First-principles data

* trigonal HfSiC₂ (space group P3m1), -1.5% biaxial (112̄0) strain at constant perpendicular cell length: DFT-PBE (remark: without LO-TO splitting) highest Γ-point phonon frequency 871 cm⁻¹
* 1T-hafnium disulfide (space group P3̄m1), biaxially strained by -0.5% in the (0001) plane: PBE+D3(BJ) unit-cell parameter a 3.580 Å, c 5.766 Å, mass density 6.293 g/cc, mean distance to the closest neighbouring atom 2.532 Å, minimum first-shell coordination distance d_min of S 2.532 Å, distance from S to its farthest first-shell neighbor 2.532 Å; vs measured: unstrained HfS2 (CdI2 type, P-3m1): a = 3.62, c = 5.82 Å; unstrained HfS2 (P-3m1): density = 6.03 g/cm³
* FeSi-type OsSi (space group P213): PW91 arithmetic mean of the Voigt and Reuss shear moduli 81.29 GPa, modulus of elasticity (Hill average) 215.2 GPa, elastic stiffness coefficient c11 247.7 GPa, elastic stiffness coefficient c12 181.2 GPa, elastic stiffness coefficient c44 145.5 GPa
* orthorhombic cobalt monoboride (CoB) (space group Pnma), biaxially strained by -0.8% in the (001) plane: DFT (LDA) total energy per atom referenced to zero strain 1.679 meV/atom, mean biaxial stress (tension positive) -4.647 GPa
* rhombohedral Au₄Fe (space group R3̄m): DFT-PBE magnetic moment 0.6 μ_B/atom; vs measured: Au4Fe (alloy, Fm-3m): saturation moment per atom = 0.52 μB (saturation magnetisation at 5 K)
* orthorhombic Hf₂CaSnO₆ (space group Amm2): DFT-r2SCAN volume per atom 14 Å3/atom
* Ca2F3Cl (space group R3m): DFT-PBEsol (remark: doubtful) harmonic mean of the directional hole effective masses 1.931 m_e
* beta-bismuth monoiodide, starting from C2/m structure 1: PBE+D3(BJ) heat of formation -0.5 eV/atom; vs measured: formation enthalpy = -13.33 kcal/mol (298 K)
* tetragonal K₅NBr₂ (space group P4/mmm), 2 GPa: r²SCAN+rVV10 (remark: doubtful) mean density of states in a window of roughly ±0.2 eV centred on E_F 0.099 states/eV per atom
* rhombohedral ordered Ti₀.₅Zr₀.₅O₂ (space group R3̄m): PW91 (remark: doubtful: it includes the strain energy of another functional's geometry) heat of formation -3.1 eV/atom; vs measured: ZrTiO4 (orthorhombic alpha-PbO2 type, disordered, Pbcn): formation enthalpy = -2015 kJ/mol (powder, 298 K, oxide-melt solution calorimetry with tabulated oxide enthalpies)
* orthorhombic disilicon dinitride oxide (Si₂N₂O) (space group Cmc2₁), biaxially strained by +1.2% in the (010) plane: DFT-PBEsol static ε_r 6; vs measured: Si2N2O (Cmc21): static permittivity = 6.1 (ceramic, sintered with lithium oxide additive)
* hexagonal SnIn₂CuO₆ (space group P6̄m2), 10 GPa: r²SCAN+rVV10 magnetic moment 0.1 μ_B/atom
* cubic palladium (Pd) (space group Fm3̄m): WC bulk modulus K 213 GPa; vs measured: bulk modulus = 195 GPa (corrected for zero-point effects)
* HgIn (space group R-3m), -2.4% biaxial strain in the (0001) plane: LDA (VWN) mean density of states in a window of roughly ±0.2 eV centred on E_F 0.396 states/eV per atom, mean carrier speed at the Fermi energy 12.76 10⁵ m/s
* tungsten ditelluride (WTe₂), two-dimensional crystal, biaxially strained in plane by +3%: WC electron affinity (EA) 3.9 eV
* Sr2ZrTiO6 (space group Fm-3m), +2% biaxial strain in the (111) plane, other dimensions held: DFT-PBE theoretical minimum direct band gap 2.275 eV